Task: estimate the r2SCAN result for a neutral Li monovacancy (V_Li) in NaLiTa2O6 (space group R3, rhombohedral) (supercell of 40 atoms).
Answer: net μ_spin per cell 0.991 μ_B and highest spin moment of any atom 0.079 μ_B

Task: estimate the HSEsol result for the (010) bismuth selenoiodide surface (space group Pnma, orthorhombic) (film thickness 4.2 Å).
Answer: calculated VBM–CBM gap 2.8 eV
Measurements on bulk BiSeI (Pnma) find a band gap of 1.29 eV (powder, diffuse reflectance).

Task: estimate the PBE+D3(BJ) result for ordered ZrSe1.5S1.5 (space group Pm, monoclinic).
Answer: average interlayer spacing 9.001 angstrom

Task: estimate the PBEsol result for the (0001) surface of Mn3Ir (space group P63/mmc) (6.0 Å film) (remark: doubtful).
Answer: surface energy 3.2 J/m²

Q: What does r2SCAN+rVV10 give for Sb replacing Te (Sb_Te) in Ti2CTe2 (space group I4/mmm, tetragonal) (1/10 substitution)?
A: The density of electronic states g(E) within roughly 0.4 eV on either side of the Fermi level is 0.635 states/eV per atom.

Task: estimate the MACE-MPA-0 (machine-learned potential) result for a neutral interstitial H atom (H_i) in NiAs-type SnCu (space group P63/mmc, hexagonal) (supercell size: 32 atoms, chemical potential limit: Cu-rich).
Answer: defect formation energy 0.6 eV

Task: estimate the GFN1-xTB (tight binding) result for ordered Si0.375Ge0.625 (space group P-43m, cubic).
Answer: G_Hill 37.61 GPa, VRH-averaged elastic modulus E 96.47 GPa, mixing energy relative to Ge and Si in the Fd-3m structure -46.25 meV/atom, νH 0.282, calculated Vickers hardness (empirical relation) 5.679 GPa and polycrystalline P-wave velocity 5.595 km s⁻¹

Q: What does WC give for the (010) InGa2As3 surface (space group Imm2, orthorhombic) (film thickness 12.5 Å)?
A: The ionization energy is 4.9 eV.

Task: estimate the PBEsol result for a (001)-oriented film of NiFe (thickness ≈ 8 Å, indexed as {311} in the underlying cubic cell, Mn substituted for the outermost Fe).
Answer: WF 4.1 eV

Q: What does PBE give for cubic diamond (carbon)?
A: The atomic volume is 6 A^3/atom.
Experimentally, it has a volume of 5.67 Å³/atom (293 K, diffraction).

Q: What does PBEsol0 give for ZnCdHg2S3Se (space group Pmm2, orthorhombic)?
A: The calculated VBM–CBM gap is 1.4 eV.

Q: What does GFN1-xTB (tight binding) give for Ti3CN2 (space group P-3m1, trigonal)?
A: The G_Hill is 113.8 GPa, the VRH-averaged elastic modulus E is 295.9 GPa, the elastic stiffness constant C11 is 403.5 GPa, the elastic stiffness constant C12 is 169.1 GPa, the elastic stiffness constant C13 is 166.8 GPa and the elastic stiffness constant C33 is 403.8 GPa.